First-principles data

Ta$_5$Nb$_5$B$_7$C$_3$ (space group Amm2, #38) by DFT-PBE => average volume per atom 11.5 Å^3/atom
LiVF$_6$ (space group R$\bar{3}$, #148) by r²SCAN+U => K$_0$ 16 GPa
CoBe (space group Pm$\bar{3}$m, #221) by DFT-r2SCAN => largest site-resolved magnetic moment 0.51 μ_B, magnitude of the spin polarisation P at the Fermi energy 64 %
CaFe$_4$Ni$_8$ (space group I4/mmm, #139) by DFT-r2SCAN => density ρ 7.65 g/cc, decomposition energy (negative if stable) 36 meV/atom, crystal binding energy relative to isolated atoms 4.54 eV per atom, electronic density of states at the Fermi level N(E$_F$) 0.69 per eV per atom
CaHo2O4 (space group Fd-3m) by DFT-r2SCAN => ΔE$_f$ -3.67 eV per atom
BaFe$_5$O$_7$ (space group P1, #1) by r²SCAN+U => largest site-resolved magnetic moment 3.68 μ_B, magnetic polarization J 0.28 T, energy gain of the FM state over the most stable alternative spin configuration -88 meV per magnetic atom
Eu$_2$H$_3$Br (space group P$\bar{3}$m1, #164) by DFT-r2SCAN (remark: the magnetic order is undecided) => largest site-resolved magnetic moment 6.66 μ_B, magnetic polarization J 1.61 T, energy gain of the FM state over the most stable alternative spin configuration 0.0 meV per magnetic atom
Li$_2$Pt (space group P6/mmm, #191) by DFT-HSE06 => average volume per atom 13.4 Å^3/atom; vs measured: volume = 13.46 Å³/atom (diffraction)
Ca3GaAs3 (space group Pnma) by r²SCAN+rVV10 => average volume per atom 24.2 Å^3/atom
CsRuAs (space group P4/nmm, #129) by r²SCAN+rVV10 => average volume per atom 34.7 Å^3/atom
Li$_2$RuVO$_6$ (space group R3, #146) by r²SCAN+rVV10 => ΔE$_f$ -1.99 eV per atom
cesium zirconate (space group Cmcm, #63) by HSEsol => calculated direct band gap 5.39 eV, density ρ 5.36 g/cc, decomposition energy (negative if stable) -71 meV/atom; vs measured: density = 5.2 g/cm³ (orthorhombic, theoretical (X-ray) density)
1T-MnSe2 (space group P-3m1) by DFT-r2SCAN => density ρ 5.32 g/cc, decomposition energy (negative if stable) -30 meV/atom, crystal binding energy relative to isolated atoms 3.44 eV per atom, electronic density of states at the Fermi level N(E$_F$) 0.25 per eV per atom
Mg$_2$Al$_2$SbN$_5$ (space group Pna2$_1$, #33) by r²SCAN+rVV10 => density ρ 4.06 g/cc, decomposition energy (negative if stable) 31 meV/atom, crystal binding energy relative to isolated atoms 4.79 eV per atom
sodium perchlorate (space group P$\bar{4}$3m, #215) by DFT-HSE06 => calculated band-gap energy 7.22 eV
SrZn$_2$P$_2$ (space group P$\bar{3}$m1, #164) by DFT-r2SCAN => ΔE$_f$ -0.84 eV per atom
Lu$_2$Mn$_3$Rh (space group Cmcm, #63) by DFT-r2SCAN => ΔE$_f$ -0.37 eV per atom
potassium phosphide (space group P$\bar{3}$c1, #165) by DFT-r2SCAN => calculated band-gap energy 0.61 eV
K$_2$LiYBi$_2$ (space group P$\bar{4}$m2, #115) by r²SCAN+rVV10 => ΔE$_f$ -0.77 eV per atom
MgMn3C (space group Pm-3m) by DFT-PBE => largest site-resolved magnetic moment 2.11 μ_B, magnetic polarization J 1.34 T, magnitude of the spin polarisation P at the Fermi energy 43 %, energy gain of the FM state over the most stable alternative spin configuration 39 meV per magnetic atom
CuMnFeSe$_3$ (space group C222, #21) by DFT-r2SCAN => calculated band-gap energy 0.47 eV
Li4EuNbN4 (space group P2/m) by DFT-r2SCAN => largest site-resolved magnetic moment 6.05 μ_B, magnetic polarization J 0.00 T, energy gain of the FM state over the most stable alternative spin configuration -1 meV per magnetic atom
Cs$_2$PbBrF$_5$ (space group I4mm, #107) by r²SCAN+rVV10 => net magnetization 0.00 μB/atom
magnesium perchlorate (space group P2$_1$/c, #14) by PBEsol, at 300 K with vibrations => finite-temperature volume V at 300 K (DFT-PBEsol, vibrations included) 13.56 Å^3/atom; vs measured: volume = 12.82 Å³/atom (296 K, diffraction)
tin (space group Ia$\bar{3}$, #206) by DFT-r2SCAN => average volume per atom 32.2 Å^3/atom; vs measured: Sn (I41/amd): volume = 27.06 Å³/atom (298 K, diffraction)
CsTiTe$_2$ (space group C2/m, #12) by DFT-r2SCAN => average volume per atom 34.4 Å^3/atom
Mn4NF5 (space group C2) by r²SCAN+U => ΔE$_f$ -2.17 eV per atom
scandium(III) selenide (space group Fddd, #70) by DFT-r2SCAN => K$_0$ 52 GPa
TlIrTeCl$_2$ (space group Pnma, #62) by r²SCAN+rVV10 => calculated band-gap energy 1.54 eV
SmSiO$_2$N (space group P4/mmm, #123) by DFT-PBE (remark: 4f moments left out) => net magnetization 0.00 μB/atom
Ca2Sn (space group Pnma) by DFT-r2SCAN => density ρ 3.45 g/cc, decomposition energy (negative if stable) -66 meV/atom, crystal binding energy relative to isolated atoms 3.24 eV per atom; vs measured: density = 3.47 g/cm³ (single crystal, 273 K)
ScMgHg$_2$ (space group Fm$\bar{3}$m, #225) by DFT-r2SCAN => ΔE$_f$ -0.43 eV per atom